Simulation summary

AgBiMo2O8 [I-4], Pb substituting for Ag, 1 in 4
functional: PBEsol
a: 5.284 Å
lattice parameter c: 11.48 Å
average distance from the dopant site to its 8 nearest neighbors: 2.545 Å
per-atom volume change ΔV/V0: 1.695 %

Ca3SiO [Imma], In substituting for Ca (10-fold site), 8.33% In
functional: PBE
a: 6.703 Å
b lattice parameter: 9.463 Å
lattice parameter c: 6.703 Å
average distance from the dopant site to its 2 nearest neighbors: 2.695 Å
per-atom volume change ΔV/V0: 0.584 %

Al2AsSb [P-4m2], Te substitutional on As, substitution level 1/8
functional: PBEsol
a: 4.234 Å
lattice parameter c: 5.885 Å
average distance from the dopant site to its 4 nearest neighbors: 2.751 Å
per-atom volume change ΔV/V0: 1.433 %

Si2GeSn [P3m1], In substitutional on Si (next to 1 Ge and 3 Sn), 12.5% In doping
functional: r²SCAN
a: 4.077 Å
lattice parameter c: 6.908 Å
average distance from the dopant site to its 4 nearest neighbors: 2.669 Å
per-atom volume change ΔV/V0: 2.822 %

BiSb3Te6, two-dimensional structure
functional: PBEsol
a: 4.261 Å
b lattice parameter: 7.392 Å
thickness between the outermost atoms: 7.409 Å

Pd6Ge2Si [P3], As substitutional on Ge (9-fold site), substitution level 1/6
functional: PBEsol
a: 6.632 Å
lattice parameter c: 3.439 Å
average distance from the dopant site to its 9 nearest neighbors: 2.537 Å
per-atom volume change ΔV/V0: 0.133 %

InGaPAs [C222], under -2.4% of biaxial strain in the (110) plane (on the ordered crystal's own axes)
functional: PBE
a: 5.696 Å
b lattice parameter: 5.969 Å
lattice parameter c: 11.46 Å

zirconium titanium nitride Zr3TiN4 [Pm-3m], W substitutional on Ti, substitution level 1/4
functional: PBE
a: 4.526 Å
average distance from the dopant site to its 6 nearest neighbors: 2.307 Å
per-atom volume change ΔV/V0: -0.025 %

A15 AlNb3, Zn substitutional on Al, 25% Zn doping
functional: PBEsol
a: 5.131 Å
average distance from the dopant site to its 12 nearest neighbors: 2.882 Å
per-atom volume change ΔV/V0: -0.462 %

intermetallic Ti3MoAl8 [Imm2]
functional: PBEsol
a: 3.901 Å
b lattice parameter: 3.923 Å
lattice parameter c: 24.08 Å

WSSe, two-dimensional structure
functional: PBE
a: 3.252 Å
thickness between the outermost atoms: 3.250 Å

In2GaAlO6 [P-6m2], Si substituting for In, 1 in 6
functional: PBE
a: 3.282 Å
lattice parameter c: 12.12 Å
average distance from the dopant site to its 6 nearest neighbors: 1.868 Å
per-atom volume change ΔV/V0: -2.832 %

hafnium tungsten oxide HfWO5 [Pmma]
functional: PBEsol
a: 7.365 Å
b lattice parameter: 3.822 Å
lattice parameter c: 6.212 Å

tetragonal MoMgSr2O6
functional: PBEsol
a: 5.539 Å
lattice parameter c: 7.949 Å
crystallographic density Dx: 5.332 g/cm³
mean nearest-neighbour distance: 2.062 Å
mean nearest-neighbour (NN) distance of strontium for a coordination number of 12: 2.790 Å
lab value: a = 5.571, c = 7.923 Å (298 K, neutron powder diffraction)

NbW2S4Se2 [Cm], Cl substitutional on S (site 3 of 4), 25% Cl doping
functional: PBE+D3(BJ)
a: 12.60 Å
b lattice parameter: 3.240 Å
lattice parameter c: 9.641 Å
average distance from the dopant site to its 3 nearest neighbors: 2.493 Å
per-atom volume change ΔV/V0: 1.342 %

Sn2Cd2GeO8 [P-1], vanadium substitutional on Sn, substitution level 1/4
functional: r²SCAN
a: 3.098 Å
b lattice parameter: 7.226 Å
lattice parameter c: 8.162 Å
average distance from the dopant site to its 6 nearest neighbors: 1.971 Å
per-atom volume change ΔV/V0: -2.533 %